TlBC4N4 [I41/a] by r2SCAN -> calculated smallest direct gap 5.46 eV, calculated E_g^SOC 5.16 eV
Na4MgNi4O10 [P1] by HSE06 -> calculated smallest direct gap 1.96 eV
guanajuatite (Bi2Se3) by GW (G0W0 from r2SCAN) -> calculated smallest direct gap 1.57 eV, QP weight at the VBM 0.75, Z(CBM) 0.78, calculated E_g^SOC 1.07 eV, calculated direct band gap with SOC 1.07 eV [measured: Bi2Se3 (R-3m): band gap = 0.3 eV (298 K); Bi2Se3 (quintuple-layer structure, R-3m): band gap = 0.3 eV (ARPES)]
SBr4 [Ama2] by HSE06 -> calculated smallest direct gap 2.84 eV, calculated E_g^SOC 2.57 eV
(NH4)2PO3F·H2O [P21/c] by HSE06 -> calculated smallest direct gap 6.86 eV, calculated E_g^SOC 6.83 eV
K3NaFeCl6 [C2/m] by r2SCAN+U+rVV10 -> calculated smallest direct gap 3.23 eV
C19H15FeNO3 [P-1] by HSE06 -> calculated smallest direct gap 2.65 eV, calculated E_g^SOC 2.62 eV
RbKSeO3 [P-3m1] by HSE06 -> calculated smallest direct gap 5.94 eV, calculated E_g^SOC 5.70 eV
FrFeMo2O8 [P-3] by HSE06 -> calculated smallest direct gap 3.98 eV, calculated E_g^SOC 3.93 eV
Ba3MnMo2O9 [C2] by HSE06 -> calculated smallest direct gap 0.90 eV
SiSe [C2] by HSE06 -> calculated smallest direct gap 0.72 eV, calculated E_g^SOC 0.36 eV, calculated direct band gap with SOC 0.72 eV
Na8GeSi6O18 [R-3m] by HSE06 -> calculated smallest direct gap 6.29 eV, calculated E_g^SOC 6.18 eV
AgNi2S3 [P-3m1] by HSE06 -> calculated smallest direct gap 0.56 eV, calculated E_g^SOC 0.28 eV, calculated direct band gap with SOC 0.56 eV
NaCeP2Se6 [P21/c] by HSE06 -> calculated smallest direct gap 2.91 eV
ZnFeSiO4 [Cmcm] by HSE06 -> calculated smallest direct gap 2.53 eV
C22H26Br2N2O2 [P-1] by HSE06 -> calculated smallest direct gap 3.71 eV, calculated E_g^SOC 3.65 eV
NaCaBiCl6 [P-31c] by HSE06 -> calculated smallest direct gap 5.14 eV, calculated E_g^SOC 4.02 eV, calculated direct band gap with SOC 4.05 eV
SrPb4S5 [Immm] by HSE06 -> calculated smallest direct gap 1.45 eV, calculated E_g^SOC 0.86 eV, calculated direct band gap with SOC 0.86 eV
Ag2CuCoF6 [P21/c] by HSE06 -> calculated smallest direct gap 3.16 eV
Ba2Sb3 [P21/c] by HSE06 -> calculated smallest direct gap 0.90 eV, calculated E_g^SOC 0.67 eV
ZnInAlTe2Se2 [C2] by HSE06 -> calculated smallest direct gap 1.88 eV, calculated E_g^SOC 1.74 eV, calculated direct band gap with SOC 1.74 eV
Sr2CaWO6 [C2/m] by HSE06 -> calculated smallest direct gap 4.58 eV, calculated E_g^SOC 4.53 eV, calculated direct band gap with SOC 4.56 eV [measured: Sr2CaWO6 (P21/c): optical gap = 3.6 eV (at room temperature, from the onset of optical absorption), band gap = 3.6 eV (powder, diffuse reflectance)]
Ra2NiPoO6 [R-3m] by HSE06 -> calculated smallest direct gap 1.91 eV, calculated E_g^SOC 1.94 eV
Ba3Ga2SnO8 [P-3m1] by HSE06 -> calculated smallest direct gap 4.03 eV, calculated E_g^SOC 3.94 eV, calculated direct band gap with SOC 4.00 eV